First-principles data

formula  space group  case  functional  remark  result  lab value
C4HN5  P21/c  +1.5% uniaxial strain along [100]  DD-RSH-CAM  -  theoretical smallest direct gap 7.085 eV  -
C9H9NO2  P-1  -2.4% biaxial strain in the (001) plane  DD-RSH-CAM  -  theoretical smallest direct gap 5.577 eV  -
cubic Ag3AsO4  P-43n  (001) in-plane biaxial strain of -3%, no out-of-plane cell relaxation  HSE06 hybrid DFT  doubtful  theoretical smallest direct gap 1.233 eV  unstrained Ag3AsO4 (P-43n): band gap = 1.55 eV (powder, diffuse reflectance)
trigonal TiSn3SSe7  P3m1  -1.5% (0001) biaxial strain  HSE06+D3  -  theoretical smallest direct gap 0.872 eV; E_strain 5.231 meV per atom; average in-plane stress (tensile positive) -2.209 GPa  -
tetragonal CSe2  P42/mnm  under 0.5 GPa  B1WC  -  theoretical smallest direct gap 3.141 eV  -
tetragonal Sc2VAsO8  I-4  +1% strain applied along the [001] axis  TASK  -  theoretical smallest direct gap 3.464 eV  -
RbLi3S2  C2/m  +0.75% biaxial strain in the (100) plane  HSE06 hybrid DFT  -  theoretical smallest direct gap 4.159 eV; E_strain 0.207 meV per atom; average in-plane stress (tensile positive) 0.341 GPa  -
rhombohedral KBe2BO3F2  R-3c  -  HSE06 hybrid DFT  -  theoretical smallest direct gap 8.187 eV  KBe2BO3F2 (R32): optical gap = 8.45 eV (UV absorption edge)
Mg2PbZnTe4  Pm  +0.5% uniaxial strain along [100]  HSE06 hybrid DFT  -  theoretical smallest direct gap 2.088 eV; median energy of optical transitions 4.701 eV  -
tetragonal Ba2ZrGeO6  P4/mmm  -  HSE12s  -  theoretical smallest direct gap 5.394 eV; median energy of optical transitions 11.33 eV  -
orthorhombic KNbS3  Amm2  -  r2SCAN meta-GGA  -  theoretical smallest direct gap 1.254 eV  -
MgAlInGeO6  R3  -  HSE06 hybrid DFT  -  theoretical smallest direct gap 5.121 eV  -
AsSe2  C2/m  -  HSE06+D3(BJ)  -  theoretical smallest direct gap 1.621 eV  -
hexagonal Ba2SrCl6  P-62m  lattice parameters set to Ba2SrBr6 values  DD-RSH-CAM  -  theoretical smallest direct gap 7.250 eV  -
orthorhombic YBO2Se  Cmc21  under uniaxial strain of +2.4% in the [010] direction, other dimensions fixed  B1WC  -  theoretical smallest direct gap 3.870 eV  -
triclinic C16H11N3  P-1  under 3 GPa  HSE06+D3  -  theoretical smallest direct gap 2.335 eV; reciprocal of the direction-averaged inverse hole effective mass 1.627 m_e  -
orthorhombic Cu2GeS3  Imm2  +1.5% (001) biaxial strain  HSE06 hybrid DFT  doubtful  theoretical smallest direct gap 0.619 eV  unstrained Cu2GeS3 (Cc): band gap = 1.59 eV (exciton photoluminescence)
rhombohedral Be2Zn3S5  R3m  +2.4% strain applied along the [0001] axis  HSE06 hybrid DFT  -  theoretical smallest direct gap 3.716 eV  -
monoclinic CuAgSc2S3Te  Cm  lattice parameters set to CuAgAl2S3Te values  DFT (PBEsol)  -  theoretical smallest direct gap 0.647 eV  -
Rb3NbO4  I-42m  -  AM05  -  theoretical smallest direct gap 3.499 eV  -
SnPb5S6  P2/m  -  mBEEF  -  theoretical smallest direct gap 0.492 eV  -
Ba2BiBr  R-3m  -1% biaxial strain in the (0001) plane  DD-RSH-CAM  -  theoretical smallest direct gap 1.677 eV  -
LiNCO  R3m  -  GW (G₀W₀@r²SCAN)  -  theoretical smallest direct gap 8.261 eV  -
InAl3BP5  Cm  -  evGW0@r²SCAN  -  theoretical smallest direct gap 1.993 eV  -
orthorhombic SrGe2Se3  Immm  -  HSE06 hybrid DFT  -  theoretical smallest direct gap 1.480 eV  -
monoclinic H3PS4  Cm  -  GLLB-SC  -  theoretical smallest direct gap 4.939 eV  -
trigonal TiSnPtS6  P-31c  lattice parameters set to HfSnPtS6 values  HSE06 hybrid DFT  -  theoretical smallest direct gap 1.730 eV  -
PbSnS2  Amm2  +2% biaxial strain in the (001) plane  evGW@r²SCAN  doubtful: the k-points may have missed a band edge, or a crossing of bands  theoretical smallest direct gap 1.729 eV  -
chalcopyrite AgGaS2  I-42d  -1.6% (110) biaxial strain  HSE06 hybrid DFT  -  theoretical smallest direct gap 2.333 eV; reciprocal of the direction-averaged inverse hole effective mass 0.583 m_e; average in-plane stress (tensile positive) -1.707 GPa  unstrained AgGaS2 (I-42d): band gap = 2.64 eV (300 K, direct, absorption)
cubic C4H6AuF6N2P  Pa-3  -1% strain applied along the [110] axis  HSE06+D3(BJ)  -  theoretical smallest direct gap 5.884 eV  -
monoclinic C4H7BrClNS2  Cc  under 1 GPa  B3LYP  -  theoretical smallest direct gap 3.929 eV  -
trigonal MgZn7O8  P3m1  -  HSE06 hybrid DFT  -  theoretical smallest direct gap 2.787 eV  -